DFT results

ordered Ge$_{0.25}$Si$_{0.75}$ (I$\bar{4}$2d), uniaxial strain ∥ [100]: +3%, transverse dimensions constant
functional: LC-ωPBE
calculated lowest direct bandgap: 5.167 eV
E$_{strained}$ − E$_{unstrained}$: 10.30 meV atom⁻¹
axial stress under uniaxial loading (tensile positive): 5.445 GPa

In$_{2}$Si$_{2}$S$_{3}$O$_{3}$ (P1), under uniaxial strain of +1% in the [001] direction
functional: HSE06
average volume per atom: 17.3 A^3/atom

In2Ga2STe3 (Pm)
functional: HSE06+D3(BJ)
calculated band-gap energy: 0.84 eV

Al$_{2}$GaN$_{3}$ (Immm), under uniaxial strain of -0.8% in the [010] direction
functional: PBEsol
E$_{strained}$ − E$_{unstrained}$: 0.574 meV atom⁻¹
axial stress under uniaxial loading (tensile positive): -2.575 GPa

KAu (potassium auride) (P$\bar{6}$m2)
functional: DD-r2SCANH
calculated lowest direct bandgap: 3.592 eV

ordered Ga$_{0.75}$Al$_{0.25}$P$_{0.25}$As$_{0.75}$ (Pmm2), biaxially strained by +0.5% in the (001) plane
functional: PBEsol
calculated band-gap energy: 0.97 eV

Ca$_{2}$LiSbO (P4/mmm)
functional: HSE06
calculated band-gap energy: 0.97 eV

TiCo2Al2 (I4/mmm), at 4 GPa
functional: optB86b-vdW
calculated band-gap energy: 0.00 eV

ordered In$_{0.6}$Ga$_{0.4}$P$_{0.4}$Sb$_{0.6}$ (C2)
functional: PBEsol
Hill shear modulus: 29.20 GPa
Young's modulus E in the Hill approximation: 74.43 GPa
isotropic Poisson ratio (VRH): 0.275
estimated Vickers hardness (empirical correlation): 4.409 GPa
longitudinal wave velocity of the polycrystalline aggregate: 4.182 km s⁻¹
v$_{t}$ (polycrystal): 2.331 km s⁻¹

MgNaAsO$_{4}$ (I$\bar{4}$)
functional: r²SCAN
lowest ω$_{opt}$(Γ) (< 0 if imaginary): 149.5 cm⁻¹
mean clamped-ion dielectric constant: 2.352
static refractive index n(0) averaged over directions: 1.534
birefringence (n$_{e}$ − n$_{o}$): 0.010

chalcopyrite copper indium telluride
functional: PBEsol
C$_{44}$: 28.51 GPa
largest normal-mode wavenumber at the simulation cell's Brillouin-zone center: 179.7 cm⁻¹
isotropic Poisson ratio (VRH): 0.320
longitudinal wave velocity of the polycrystalline aggregate: 3.598 km s⁻¹
v$_{t}$ (polycrystal): 1.851 km s⁻¹
θ$_{D}$ from elastic constants: 199.5 K
expt.: Poisson's ratio 0.313, longitudinal speed of sound 3.516 km/s (polycrystal, 295 K, ultrasonic pulse-echo), transverse speed of sound 1.85 km/s (at room temperature, by ultrasonic pulse-echo, on a polycrystal), Debye temperature 195 K (chalcopyrite, calorimetric, 0 K value, low-temperature specific heat)

SnCaSeO$_{6}$ (P312)
functional: HSE06
calculated lowest direct bandgap: 4.419 eV